Q: What does DFT (PBEsol) give for ZrTaGa4 (P6/mmm) (constrained to the ZrScGa4 lattice)?
A: The density of states within about 0.2 eV of the Fermi level is 0.874 states/eV per atom.

Q: What does DFT (PBEsol) give for Rh2MnIn (P4/mmm)?
A: The density of states within about 0.2 eV of the Fermi level is 0.635 states/eV per atom, the mean Fermi velocity is 2.392 10⁵ m/s, the spin polarisation near the Fermi level is 71.51 %, the shear modulus (Hill average) is 82.04 GPa, the Young's modulus (Hill average) is 214.7 GPa and the elastic constant C11 is 261.4 GPa.

Q: What does rMS-RPBEl give for Rh4Pd5 (I4/mmm)?
A: The density of states within about 0.2 eV of the Fermi level is 1.872 states/eV per atom.

Q: What does DFT (PBEsol) give for UPdGe (P-62m)?
A: The density of states within about 0.2 eV of the Fermi level is 2.020 states/eV per atom, the spin polarisation near the Fermi level is 74.32 % and the largest spin moment on one atom is 2.049 μB.

Q: What does r2SCAN meta-GGA give for KHg4Bi3 (P4/mmm) ((001) plane strained biaxially by -4.5%) (remark: doubtful)?
A: The density of states within about 0.2 eV of the Fermi level is 0.442 states/eV per atom.

Q: What does r2SCAN meta-GGA give for V6GaIr (Pm-3)?
A: The density of states within about 0.2 eV of the Fermi level is 0.893 states/eV per atom.

Q: What does r2SCAN meta-GGA give for TiHfIn (P4/nmm) (on the lattice of ScHfIn)?
A: The density of states within about 0.2 eV of the Fermi level is 1.033 states/eV per atom.

Q: What does HSE06 hybrid DFT give for Co3Ni3Pt2 (Pmmm)?
A: The density of states within about 0.2 eV of the Fermi level is 0.331 states/eV per atom, the spin polarisation near the Fermi level is -42.69 % and the largest spin moment on one atom is 2.325 μB.

Task: estimate the BLYP result for La4PSbAs2 (Cmmm).
Answer: density of states within about 0.2 eV of the Fermi level 0.094 states/eV per atom

Q: What does rVV10 give for Mn3Al2Si (Cmmm)?
A: The density of states within about 0.2 eV of the Fermi level is 0.574 states/eV per atom, the spin polarisation near the Fermi level is -37.94 %, the largest spin moment on one atom is 2.071 μB, the magnetocrystalline anisotropy (positive for an easy axis) is -0.100 meV/atom, the magnetocrystalline anisotropy per volume (positive for an easy axis) is -1.268 MJ/m³ and the orbital moment of the most magnetic element is 0.017 μB.

Q: What does DFT (PBEsol) give for MnFe5Pd2 (Pmmm)?
A: The density of states within about 0.2 eV of the Fermi level is 0.823 states/eV per atom, the spin polarisation near the Fermi level is -43.66 % and the largest spin moment on one atom is 3.342 μB.

Q: What does mBEEF give for Co3Ni (P-6m2) (pressurized to 8 GPa)?
A: The density of states within about 0.2 eV of the Fermi level is 0.724 states/eV per atom, the mean Fermi velocity is 3.855 10⁵ m/s, the spin polarisation near the Fermi level is -65.12 % and the largest spin moment on one atom is 1.788 μB.

Q: What does r2SCAN meta-GGA give for Y3Sc3C2 (C2/m) (C2/m order with 61% unlike pairs)?
A: The density of states within about 0.2 eV of the Fermi level is 1.073 states/eV per atom and the energy relative to the C2 order is -14.46 meV/atom.

Q: What does AM05+SOC give for Au2CoSn (P4/mmm)?
A: The density of states within about 0.2 eV of the Fermi level is 1.278 states/eV per atom, the largest spin moment on one atom is 1.553 μB and the largest orbital moment on one atom, in size is 0.210 μB.

Q: What does r2SCAN meta-GGA give for GaHfZr2N4 (P2/m)?
A: The density of states within about 0.2 eV of the Fermi level is 0.301 states/eV per atom, the shear modulus (Hill average) is 124.4 GPa, the Young's modulus (Hill average) is 319.5 GPa, the Poisson's ratio (Hill average) is 0.284, the longitudinal speed of sound in a polycrystal is 6.828 km/s and the transverse speed of sound in a polycrystal is 3.750 km/s.

Q: What does DFT (PBEsol) give for LuCuO3 (Pm-3m)?
A: The density of states within about 0.2 eV of the Fermi level is 0.200 states/eV per atom, the shear modulus (Hill average) is 85.16 GPa, the Young's modulus (Hill average) is 224.7 GPa, the elastic constant C11 is 386.8 GPa, the elastic constant C12 is 117.2 GPa and the elastic constant C44 is 62.07 GPa.

Q: What does M06-SX give for TiRu5Al4 (P4/mmm) (pressurized to 5 GPa)?
A: The density of states within about 0.2 eV of the Fermi level is 0.335 states/eV per atom.

Task: estimate the r2SCAN+rVV10 result for L10 NiPt (P4/mmm) (+3% shear, axes [001] and [100]).
Answer: density of states within about 0.2 eV of the Fermi level 0.990 states/eV per atom, mean Fermi velocity 4.135 10⁵ m/s, spin polarisation near the Fermi level -61.46 %, largest spin moment on one atom 0.938 μB, energy relative to the unstrained cell 5.260 meV/atom and shear stress 4.340 GPa
When unstrained Ni0.5Pt0.5 (alloy, Fm-3m) is measured, the ordered moment is 0.28 μB (for Ni, magnetic diffuse neutron scattering).

Task: estimate the MS1 result for NbCo2NiSi5 (P3m1) (+1.5% uniaxial strain parallel to [1-100]).
Answer: density of states within about 0.2 eV of the Fermi level 0.218 states/eV per atom

Q: What does DFT (PBEsol) give for Sc4C (Cmce) (constrained to the Sc4O lattice)?
A: The density of states within about 0.2 eV of the Fermi level is 1.538 states/eV per atom.

Q: What does r2SCAN meta-GGA give for C2CuN2Se2 (C2/m) (at 0.5 GPa)?
A: The density of states within about 0.2 eV of the Fermi level is 0.240 states/eV per atom, the spin polarisation near the Fermi level is -12.45 % and the largest spin moment on one atom is 0.221 μB.

Task: estimate the optPBE-vdW result for Cr3Fe5 (Cmmm) (remark: doubtful).
Answer: density of states within about 0.2 eV of the Fermi level 1.104 states/eV per atom, spin polarisation near the Fermi level -19.10 % and largest spin moment on one atom 1.161 μB

Task: estimate the r2SCAN meta-GGA result for Mg2AgO6Br (R3) (constrained to the Mg2AgO6I lattice) (remark: doubtful: the cell's symmetry or starting geometry may have kept it from a lower structure).
Answer: density of states within about 0.2 eV of the Fermi level 0.903 states/eV per atom

Q: What does r2SCAN meta-GGA give for Pb2CrReO6 (Fm-3m) (remark: doubtful)?
A: The density of states within about 0.2 eV of the Fermi level is 0.254 states/eV per atom, the spin polarisation near the Fermi level is -100 % and the largest spin moment on one atom is 2.597 μB.